DFT results

PbTi2SnO6 (space group P4/mmm), at 3 GPa
functional: DFT-r2SCAN
change in cell volume: -1.496 %

α-gallium oxide, uniaxial strain ε = +1.2% along [11-20]
functional: DFT-PBEsol
mean transverse normal strain: -0.346 %

B2 NiMn (space group Pm-3m), at 8 GPa
functional: MEAM (force field)
mean atomic volume: 11.1 Å^3/atom
observed: NiMn (Pm-3m) at ambient pressure: volume 13.23 Å³/atom (diffraction)

ordered SrZr0.5Ti0.5O3 (space group Amm2, No. 38)
functional: DFT-PBE
ρ: 5.077 g cm⁻³
mean nearest-neighbour (NN) spacing: 2.130 Å
unit-cell parameter a: 4.074 Å
b lattice parameter: 8.090 Å
c-axis lattice parameter: 8.145 Å
average of the 8 shortest interatomic distances from the Sr site: 2.815 Å

ordered W0.75Mo0.25Ge0.25Si1.75 (space group Cm, No. 8), +1.2% biaxial strain parallel to (001)
functional: DFT-r2SCAN
mean atomic volume: 13.9 Å^3/atom

ordered PbGe2.5Si2.5 (space group P3m1, No. 156)
functional: MACE-MPA-0 (machine-learned potential)
enthalpy of formation: 0.19 eV per atom

Se8 Ti1 W1 Zr2, atomically thin sheet
functional: DFT-HSE06
remark: doubtful: this k-mesh is coarse for a metal
work function Φ: 4.99 eV

InGa5As6 (space group P3m1), -2% uniaxial strain along [0001]
functional: DFT-PBEsol
unit-cell parameter a: 4.050 Å
c-axis lattice parameter: 19.64 Å
ρ: 5.433 g cm⁻³
mean nearest-neighbour (NN) spacing: 2.445 Å
minimum first-shell coordination distance d_min of As: 2.420 Å
d_max from As to its first coordination shell: 2.599 Å

Co1 H6 Ti2 Y1 (space group Amm2, No. 38)
functional: DFT-PBE
calculated electronic band gap: 0.00 eV

Dy2Co3Sn2Si3 (space group Ibam)
functional: DFT-PBE
enthalpy of formation: -0.50 eV per atom

C2 N1 Ti2 V1 (space group I4mm, No. 107)
functional: DFT-PBEsol
DOS within ~0.2 eV of EF: 0.425 states/eV per atom

ordered In0.4Ga0.6P0.2As0.8 (space group R3m, No. 160)
functional: DFT-PBE
mean atomic volume: 25.7 Å^3/atom

Li2ZnCdP2 (space group P-4m2), +1% uniaxial strain along [100]
functional: DFT-PBE
frequency of the lowest Γ-point optical mode (negative values denote imaginary frequencies): 83.88 1/cm

O5 Ti1 W1 (space group I4mm, No. 107)
functional: DFT-PBE
remark: doubtful
electron effective mass m*: 0.39 m0

Al4 C6 Hf3 (space group R-3m, No. 166), +1.5% biaxial strain parallel to (0001)
functional: DFT-PBEsol
strain energy: 8.029 meV per atom
average in-plane stress (tensile positive): 7.085 GPa

ordered Hg0.5Cd0.5Se0.5Te0.5 (space group Pmm2, No. 25), in the HgZnSeTe lattice
functional: PBE+D3(BJ)
remark: without LO-TO splitting
ω_max(Γ): 219 1/cm

Ba3 Nb2 O9 Sr1 (space group P63/mmc, No. 194), P = 2 GPa
functional: HSE06@PBE
calculated electronic band gap: 5.24 eV

In1 Lu1 Sn1 (space group Imma, No. 74)
functional: DFT-PBE
ρ: 8.646 g cm⁻³
mean nearest-neighbour (NN) spacing: 3.132 Å
unit-cell parameter a: 5.825 Å
b lattice parameter: 6.228 Å
c-axis lattice parameter: 8.650 Å
average of the 8 shortest interatomic distances from the In site: 3.113 Å

C1 N2 Nb2 W1 (space group C2, No. 5)
functional: DFT-PBEsol
mean atomic volume: 10.6 Å^3/atom

magnesium selenide (MgSe) (space group R3m, No. 160)
functional: DFT-PBE
enthalpy of formation: -1.26 eV per atom
observed: MgSe (NaCl type (B1), Fm-3m): formation enthalpy -272 kJ/mol (298 K)

C1 O1 Sc2 (space group R-3m, No. 166), +1.6% biaxial strain parallel to (0001)
functional: DFT-PBEsol
DOS within ~0.2 eV of EF: 0.076 states/eV per atom
strain energy: 6.912 meV per atom
average in-plane stress (tensile positive): 6.065 GPa

rutile MgF2 (space group P42/mnm), -3.6% biaxial strain in the (001) plane, other dimensions held
functional: DFT-PBEsol
strain energy: 24.46 meV per atom
average in-plane stress (tensile positive): -9.970 GPa

Ge4 Si1 Sn1 (space group P3m1, No. 156), -0.75% biaxial strain parallel to (11-20)
functional: DFT-PBE
strain energy: 0.987 meV per atom
average in-plane stress (tensile positive): -0.934 GPa

MnFe2 (space group C2/m)
functional: MACE-MPA-0 (machine-learned potential)
modulus of rigidity (Hill average): 89.85 GPa
Young's modulus (Voigt–Reuss–Hill average): 218.4 GPa
Hill-averaged Poisson ratio: 0.216
longitudinal wave velocity of the polycrystalline aggregate: 5.352 km s⁻¹
polycrystalline transverse sound velocity: 3.222 km s⁻¹
elastic-constant Debye temperature TD: 482.1 K